Simulation summary

Sc2RuFeO6 [R3] was studied in PET-OMat-S (machine-learned potential) (remark: without LO-TO splitting), where its highest phonon wavenumber at q = 0 (without LO–TO splitting) equals 568 cm⁻¹.
Within DFT (PBE), trigonal W2MoO9 [#164] (remark: without LO-TO splitting) is found to have a highest phonon wavenumber at q = 0 (without LO–TO splitting) of 1006 cm⁻¹.
Within LCBOP (force field), a 2D sheet of C (in-plane ε_xx = ε_yy = -0.8%) (remark: without LO-TO splitting) is found to have a highest phonon wavenumber at q = 0 (without LO–TO splitting) of 1591 cm⁻¹.
Within MACE-MPA-0 (machine-learned potential), 2H-SiC (+2% equibiaxial strain in (11-20), other strain components zero) (remark: without LO-TO splitting) is found to have a highest phonon wavenumber at q = 0 (without LO–TO splitting) of 788 cm⁻¹. Experiment gives unstrained SiC (3-layer polytype, F-43m) a highest zone-centre phonon of 795 cm⁻¹ (Raman).
Within DFT (PBE), rhombohedral ordered KCl0.5Br0.5 [#166] ((0001) plane strained biaxially by +2.25%) (remark: without LO-TO splitting) is found to have a highest phonon wavenumber at q = 0 (without LO–TO splitting) of 138 cm⁻¹.
Within PET-OMat-S (machine-learned potential), orthorhombic MnFePdNi9 [#38] (remark: without LO-TO splitting) is found to have a highest phonon wavenumber at q = 0 (without LO–TO splitting) of 278 cm⁻¹.
Within DFT-LDA, trigonal In3GaSe3S [#156] (remark: without LO-TO splitting) is found to have a highest phonon wavenumber at q = 0 (without LO–TO splitting) of 286 cm⁻¹.
Pb2SnS2Se [Imm2] was studied in PET-MAD-S 1.6 (machine-learned potential) (remark: without LO-TO splitting), where its highest phonon wavenumber at q = 0 (without LO–TO splitting) equals 201 cm⁻¹.
Within MACE-MPA-0 (machine-learned potential), cubic Cu3HgC [#221] (remark: without LO-TO splitting) is found to have a highest phonon wavenumber at q = 0 (without LO–TO splitting) of 428 cm⁻¹.
wurtzite CuCl (+3% equibiaxial strain in (0001), other strain components zero) was studied in DFT-LDA (remark: without LO-TO splitting), where its highest phonon wavenumber at q = 0 (without LO–TO splitting) equals 260 cm⁻¹. Experimentally, unstrained CuCl (F-43m) has a highest zone-centre phonon of 173 cm⁻¹ (single crystal, 80 K, Raman).
Within SevenNet-l3i5 (machine-learned potential), Sr2NbZrO6 [P4/mmm] (remark: without LO-TO splitting) is found to have a highest phonon wavenumber at q = 0 (without LO–TO splitting) of 662 cm⁻¹.
hexagonal TaS2 [#194] (in the unit cell of TaSe2) was studied in PBE+D3(BJ) (remark: without LO-TO splitting), where its highest phonon wavenumber at q = 0 (without LO–TO splitting) equals 381 cm⁻¹. Measurements on unstrained TaS2 (2H, P63/mmc) find a highest zone-centre phonon of 404 cm⁻¹ (single crystal, 300 K, Raman spectroscopy).
Within DFT (PBE), Li2Ba2PAs [Pmm2] (remark: without LO-TO splitting) is found to have a highest phonon wavenumber at q = 0 (without LO–TO splitting) of 359 cm⁻¹.
cubic Cu3TaSe4 [#215] was studied in DFT (PBEsol) (remark: without LO-TO splitting), where its highest phonon wavenumber at q = 0 (without LO–TO splitting) equals 279 cm⁻¹.
cubic NbFe3 [#225] was studied in DFT (PBEsol) (remark: without LO-TO splitting), where its highest phonon wavenumber at q = 0 (without LO–TO splitting) equals 250 cm⁻¹.
Within DFT (PBE), orthorhombic GaInAsSb [#25] (+2% [010] uniaxial strain) (remark: without LO-TO splitting) is found to have a highest phonon wavenumber at q = 0 (without LO–TO splitting) of 210 cm⁻¹.
monoclinic ordered HfS0.25Se1.75 [#8] was studied in MACE-MPA-0+D3(BJ) (machine-learned potential) (remark: without LO-TO splitting), where its highest phonon wavenumber at q = 0 (without LO–TO splitting) equals 290 cm⁻¹.
NiCuAl2 [P4/mmm] (+2.4% biaxial strain in the (001) plane) was studied in PW91 (remark: without LO-TO splitting), where its highest phonon wavenumber at q = 0 (without LO–TO splitting) equals 372 cm⁻¹.
Within PET-OMAD-S (machine-learned potential), hexagonal SrGa2 [#191] (remark: without LO-TO splitting) is found to have a highest phonon wavenumber at q = 0 (without LO–TO splitting) of 223 cm⁻¹.
Within DFT (PBE), ScCu2InO4 [P2/m] (remark: without LO-TO splitting) is found to have a highest phonon wavenumber at q = 0 (without LO–TO splitting) of 643 cm⁻¹.
Within PET-OMAD-S (machine-learned potential), hexagonal GaN (remark: without LO-TO splitting) is found to have a highest phonon wavenumber at q = 0 (without LO–TO splitting) of 674 cm⁻¹. In experiments on it, the highest zone-centre phonon is 692 cm⁻¹ (300 K, inelastic x-ray scattering).
Within MACE-MPA-0 (machine-learned potential), tetragonal ScSbO4 [#115] (remark: without LO-TO splitting) is found to have a highest phonon wavenumber at q = 0 (without LO–TO splitting) of 634 cm⁻¹.
rock salt InAs was studied in DFT (PBEsol) (remark: without LO-TO splitting), where its highest phonon wavenumber at q = 0 (without LO–TO splitting) equals 122 cm⁻¹. In experiments on InAs (F-43m), the highest zone-centre phonon is 221.8 cm⁻¹ (polycrystal, 295 K, micro-Raman).
HgZnTe2 [P3m1] (+0.5% uniaxial strain along [0001]) was studied in PET-OMat-S (machine-learned potential) (remark: without LO-TO splitting), where its highest phonon wavenumber at q = 0 (without LO–TO splitting) equals 162 cm⁻¹.